ordered Cd0.75Zn0.25S (space group P-43m), at 4.5 GPa by DFT-LDA → lattice parameter along the a axis 5.551 Å, theoretical density 5.154 g/cm^3, average nearest-neighbor distance 2.338 Å, smallest first-neighbour distance of sulfur 2.271 Å, largest S–ligand distance in the first coordination shell 2.451 Å, ΔV/V0 -5.337 %
Ba3HfO9Ti2 (space group Amm2), +1.2% uniaxial strain along [001] by DFT (r2SCAN) → average volume per atom 13.7 Å^3/atom
As2Ga3N (space group Imm2) by PBEsol+D3(BJ) → mean density of states in a window of roughly ±0.2 eV centred on EF 0.030 states/eV per atom
hcp Cu (space group P63/mmc) by DFT (r2SCAN) → lowest ω_opt(Γ) (< 0 if imaginary) 106.1 1/cm
Ga3Li (space group Pm-3m), on the lattice of LiAl3 by r²SCAN+D3(BJ)-ATM (remark: doubtful) → mean magnitude of the group velocity on the Fermi surface 13.95 10⁵ m/s
BrIn2P (space group R3m) by PBE0@PBE → calculated VBM–CBM gap 2.32 eV
wurtzite OZn (space group P63mc) by HSEsol → calculated VBM–CBM gap 2.29 eV [experiment: band gap 3.37 eV (powder, 10 K, photoluminescence)]
InTe (space group P63/mmc) by PET-OMat-S+D3(BJ) (machine-learned potential) → E_f -0.29 eV/atom [experiment: InTe (I4/mcm): formation enthalpy -71.2 kJ/mol (298.15 K, direct synthesis in a calorimetric bomb)]